Computed values

Calculations on TlMo6Te8 (R-3, #148) with PET-OMat-S (machine-learned potential) yield an elastic stiffness c44 of 21.91 GPa, an isotropic Poisson ratio (VRH) of 0.257, a polycrystalline longitudinal elastic wave velocity vl of 3.006 km s⁻¹, an aggregate shear-wave velocity VS of 1.718 km s⁻¹ and an elastic-constant Debye temperature TD of 191.4 K.
Calculations on Mo3HfN4 (P-3m1, #164) with SevenNet-0 (machine-learned potential) (remark: without LO-TO splitting) yield a highest Γ-point phonon frequency of 710 cm-1.
Calculations on MnV3 (Cmmm, #65) (under uniaxial strain of -1.2% in the [001] direction) with PBE yield a calculated band gap of 0.00 eV.
With GLLB-SC, we obtain for cubic perovskite ZrBaO3 a calculated Eg (direct) of 6.299 eV. In the lab, it shows a smallest direct gap of 4.89 eV (cubic perovskite, UV-visible transmittance).
Calculations on TiNbSi2 (R-3m) with r2SCAN (remark: doubtful: it includes the strain energy of another functional's geometry) yield an E_form of -0.36 eV per atom.
Calculations on CrWS2Se2 (P3m1, #156) (-3% (0001) biaxial strain) with PBE+D3(BJ) yield a lowest q = 0 optical phonon frequency ν_opt (minus sign if imaginary) of 33.41 cm-1.
With GW (G0W0@PBE), we obtain for ordered GeS0.5Se0.5 (Pmn21, #31) (+1.2% (010) biaxial strain) a calculated Eg (direct) of 1.523 eV. In experiments on unstrained GeS0.5Se0.5 (alloy, Pnma), the smallest direct gap is 1.38 eV (polarised absorption and photoreflectance).
With PBEsol, we obtain for BiCdS2Cl (Pnma, #62) a calculated Eg (direct) of 1.915 eV.
With PBE, we obtain for ordered RuGe0.25Si0.75 (R3, #146) (lattice parameters set to Co4GeSi3 values) an average distance from each atom to its closest neighbor of 2.319 angstrom and a mean distance between the ruthenium site and the 13 closest atoms of 2.565 angstrom.
With PBE, we obtain for rutile TiO2 (P42/mnm, #136) (+0.75% (001) biaxial strain) a directionally averaged hole effective mass (harmonic mean) of 3.940 m₀, an energy relative to the unstrained structure of 1.233 meV per atom and an average of the two in-plane principal stresses (tension taken as positive) of 2.428 GPa. When unstrained TiO2 (anatase, I41/amd) is measured, the hole mass is 0.8 m_e.
Calculations on ordered GaTe0.5S0.5 (R-3m, #166) with PW91 yield a DOS within ~0.2 eV of EF of 0.423 states/eV per atom and a mean Fermi velocity ⟨vF⟩ of 8.462 10⁵ m/s.
Calculations on GaIn2P3 (P3m1, #156) with r2SCAN yield a B0 of 73 GPa.
With PBE, we obtain for SnZnO3 (P2/c, #13) (-1% (001) biaxial strain) (remark: without LO-TO splitting) a highest Γ-point phonon frequency of 664 cm-1.
Calculations on MoIrGe2 (P21) with r2SCAN yield a DOS within ~0.2 eV of EF of 0.602 states/eV per atom.
Calculations on NiTeSe (P3m1, #156) with LDA yield a DOS within ~0.2 eV of EF of 0.484 states/eV per atom and a mean Fermi velocity ⟨vF⟩ of 5.707 10⁵ m/s.
With r2SCAN, we obtain for BiSbTe3 (R3m, #160) (remark: doubtful: the k-mesh, or the interpolation on it, may be too coarse) a DOS within ~0.2 eV of EF of 0.437 states/eV per atom.